With rev-vdW-DF2, we obtain for MgNa2SnTe4 [I-4, tetragonal] a cell volume per atom of 36.8 Å3/atom. Calculations on Rb2PdH6 [Fm-3m, cubic] (ε_[110] = +0.8%, uniaxial) with PET-OMat-S+D3(BJ) (machine-learned potential) yield a cell volume per atom of 16.6 Å3/atom. Calculations on Ba2Sr2As2O [I4/mmm] with hybrid DFT (HSE06) yield a cell volume per atom of 29.6 Å3/atom. With DFT-LDA, we obtain for IrOI2 [Immm] a cell volume per atom of 23.0 Å3/atom. Calculations on Y2CS [P63/mmc] with PET-MAD-S 1.6 (machine-learned potential) yield a cell volume per atom of 19.3 Å3/atom. With DFT (r2SCAN), we obtain for CrRh2 [P63/mmc] (+2% biaxial strain in the (11-20) plane) a cell volume per atom of 13.4 Å3/atom. Calculations on cubic barium zirconate [Pm-3m, cubic] with SevenNet-l3i5 (machine-learned potential) yield a cell volume per atom of 15.4 Å3/atom. Experimentally, it has a volume of 14.73 Å³/atom (diffraction). With PET-OMAD-S (machine-learned potential), we obtain for ordered ZnS0.4Te0.6 [I-4m2, tetragonal] a cell volume per atom of 24.2 Å3/atom. With rVV10, we obtain for AlGaSSe2 [Cm] a cell volume per atom of 22.8 Å3/atom. With DFT (PBEsol), we obtain for BaAu2Si2 [Fmmm] a cell volume per atom of 20.6 Å3/atom. Calculations on SrYScTe4 [P2/m, monoclinic] with PET-OMAD-S (machine-learned potential) yield a cell volume per atom of 34.5 Å3/atom. With hybrid DFT (HSE06), we obtain for LaCuO [P4/nmm, tetragonal] a cell volume per atom of 20.3 Å3/atom. Calculations on Ti2PdRhZn2In2 [P-4m2] with DFT (PBEsol) yield a cell volume per atom of 15.8 Å3/atom. Calculations on TiVGaAl [Pmmm] with DFT (PBEsol) yield a cell volume per atom of 14.5 Å3/atom. With PET-MAD-S 1.6+D3(BJ) (machine-learned potential), we obtain for AgK2Rb2F5 [C2/m, monoclinic] a cell volume per atom of 18.8 Å3/atom. Calculations on delafossite silver aluminate [R-3m, rhombohedral] (P = 12 GPa) with PET-OMAD-S (machine-learned potential) yield a cell volume per atom of 10.3 Å3/atom. In the lab, AgAlO2 (P63/mmc) at ambient pressure shows a volume of 11.09 Å³/atom (diffraction). With LAK, we obtain for MgLaYAl [F-43m, cubic] a cell volume per atom of 27.8 Å3/atom. Calculations on ordered Sn0.25Si0.75 [P-4m2, tetragonal] (P = 2 GPa) with vdW-DF-C09 yield a cell volume per atom of 23.2 Å3/atom. With HSE06+D3(BJ), we obtain for ordered YOI0.25Br0.75 [Cm, monoclinic] a cell volume per atom of 20.8 Å3/atom. Calculations on SrCuO2 [Cmcm, orthorhombic] (P = 7.5 GPa) with r2SCAN+SOC yield a cell volume per atom of 13.3 Å3/atom. Calculations on BaSrPtGa [R3m] with DFT (r2SCAN) yield a cell volume per atom of 36.6 Å3/atom. With hybrid DFT (HSE06), we obtain for HfTaN [Pmn21] a cell volume per atom of 14.1 Å3/atom. With DFT (PBEsol), we obtain for AlHBr [Immm, orthorhombic] a cell volume per atom of 21.4 Å3/atom. Calculations on LaMg2As2 [C2/m, monoclinic] with PET-MAD-S 1.6 (machine-learned potential) yield a cell volume per atom of 24.2 Å3/atom. Calculations on Cu2ZnSiS2Te2 [C2, monoclinic] with DFT (r2SCAN) yield a cell volume per atom of 21.9 Å3/atom. With DFT (PBEsol), we obtain for V2MoRu [Fm-3m, cubic] a cell volume per atom of 13.5 Å3/atom. With SG4, we obtain for Zr3As4 [I-43d] a cell volume per atom of 18.7 Å3/atom. With mBEEF, we obtain for ordered K0.5Na0.5TlCl2 [P2/m, monoclinic] a cell volume per atom of 30.7 Å3/atom. With PET-OMAD-S (machine-learned potential), we obtain for Zr4CN [Cmmm, orthorhombic] (+2% equibiaxial strain in (010)) a cell volume per atom of 16.6 Å3/atom. Calculations on silicon carbide [Cmmm, orthorhombic] (P = 3 GPa) with rev-vdW-DF2 yield a cell volume per atom of 14.2 Å3/atom. As measured, SiC (24-layer polytype, R3m) at ambient pressure has a volume of 10.37 Å³/atom (diffraction). Calculations on PdPt3Ag4 [C222, orthorhombic] with DFT (PBEsol) yield a cell volume per atom of 15.7 Å3/atom. Calculations on RhAl [P213] with r2SCAN+SOC yield a cell volume per atom of 13.7 Å3/atom.